Simulation summary

Q: What does DFT (PBE) give for Ge3SSeTe (space group #8)?
A: The calculated widest DOS gap near the Fermi level E_F is 0.585 eV and the calculated E_gap (HOMO-LUMO) is 0.585 eV.

Q: What does PET-OMat-S (machine-learned potential) give for FePtNi2 (space group #47)?
A: The VRH shear modulus G is 79.99 GPa, the Young's modulus E in the Hill approximation is 210.1 GPa, the Poisson's ratio (Voigt–Reuss–Hill average) is 0.313, the speed of sound (longitudinal, polycrystalline) is 4.885 km/s, the v_t (polycrystal) is 2.547 km/s and the elastic-constant Debye temperature T_D is 366.6 K.

Task: estimate the rev-vdW-DF2 result for a freestanding sheet of γ-indium monoselenide (space group #160) (3 layers).
Answer: calculated bandgap energy 0.69 eV
Experiment gives InSe (rhombohedral gamma, R3m) a band gap of 1.34 eV (few layers, 12 nm, photoluminescence).

Q: What does DFT (PBEsol) give for CoF2 (space group P42/mnm)?
A: The largest atomic spin magnetic moment is 2.545 μ_B.
Experiment gives it an ordered moment of 2.57 μB (rutile, powder, for Co, neutron diffraction).

Task: estimate the DFT (PBEsol) result for GeHf3Si2N8 (space group Pm) (remark: doubtful).
Answer: harmonic mean of the directional hole effective masses 1.410 mₑ

Task: estimate the r2SCAN meta-GGA result for In3PAsSb(100) surface (space group #44) (4.4 Å film).
Answer: E_surf 0.45 J/m²

Q: What does PET-OMat-S (machine-learned potential) give for Al2CTe(11-20) surface (space group #160) (5.4 Å film)?
A: The E_surf is 0.60 J/m².

Q: What does r2SCAN meta-GGA give for aluminum on the silicon site (site 1 of 3) in SnGe2Si3N8 (space group #6) (1 in 6)?
A: The calculated widest DOS gap near the Fermi level E_F is 2.702 eV and the calculated E_gap (HOMO-LUMO) is 0.000 eV.

Q: What does r2SCAN meta-GGA give for the (100) surface of SiC (space group Ama2) (4.3 Å film)?
A: The D(E) averaged from about 0.2 eV below to about 0.2 eV above E_F is 0.194 states/eV per atom.

Task: estimate the DFT (PBE) result for niobium on the zirconium site in a sheet of ZrTiTe4 (25% Nb).
Answer: D(E) averaged from about 0.4 eV below to about 0.4 eV above E_F 0.489 states/eV per atom

Task: estimate the DFT (PBEsol) result for a (101)-oriented surface of Bi2O2Te (bismuth oxytelluride) (space group #139) (3.8 Å film).
Answer: ionisation energy 4.62 eV

Task: estimate the SevenNet-l3i5 (machine-learned potential) result for a neutral S-on-Te antisite in SnMgSTe (space group R3m) (28-atom cell, from the pure elements) (remark: doubtful: it includes the strain energy of another functional's geometry).
Answer: energy of formation -0.55 eV

Q: What does DFT (PBEsol) give for CoCu(11-20) surface (space group #187) (7.4 Å film)?
A: The D(E) averaged from about 0.2 eV below to about 0.2 eV above E_F is 1.144 states/eV per atom and the largest atomic spin magnetic moment is 1.846 μ_B.

Q: What does PET-MAD-S 1.6 (machine-learned potential) give for rock salt yttrium monosulfide(001) surface (space group #225) (13.8 Å film)?
A: The E_surf is 0.60 J/m².

Task: estimate the DFT (PBEsol) result for Si6CSnGe4 (space group Cm) (remark: doubtful: it includes the strain energy of another functional's geometry).
Answer: enthalpy of formation 0.21 eV/atom

Q: What does DFT (PBE) give for pyrite-type ruthenium(IV) oxide(110) surface (5.1 Å film)?
A: The work function Φ is 4.78 eV.
In the lab, RuO2 (P42/mnm) shows a work function of 4.8 eV.

Q: What does r2SCAN meta-GGA give for Sc2AlIn3N6 (space group #10)?
A: The electron effective mass is 0.16 mₑ.

Task: estimate the revPBE result for Hf2N2S(11-20) surface (space group #194) (7.1 Å film).
Answer: calculated bandgap energy 1.88 eV

Task: estimate the PET-OMat-S (machine-learned potential) result for Hg2ZnTe3 (space group Imm2).
Answer: bulk elastic modulus 35 GPa

Q: What does DFT (PBEsol) give for fluorine on the sulfur site (site 2 of 3) in TiSn3S4Se4 (space group #8) (1 in 8)?
A: The substitution energy is -2.90 eV.

Task: estimate the WC result for bromine on the sulfur site in galena (lead(II) sulfide) (space group #225) (1 in 16) (remark: doubtful: it includes the strain energy of another functional's geometry).
Answer: substitution energy 0.12 eV

Q: What does r2SCAN meta-GGA give for a freestanding sheet of 3R-tantalum disulfide (space group #160) (1 layer)?
A: The D(E) averaged from about 0.2 eV below to about 0.2 eV above E_F is 0.725 states/eV per atom.

Task: estimate the HSE06 hybrid DFT result for β-mercury sulfide(110) surface (space group #216) (10.4 Å film).
Answer: calculated minimum direct band gap 1.338 eV
Measurements on HgS (F-43m) find an optical gap of 0.54 eV (film, absorption edge from transmission and reflection).

Task: estimate the DFT (PBE) result for Cd2Zn4S3Se3 (space group #8).
Answer: V/N 23.7 A^3/atom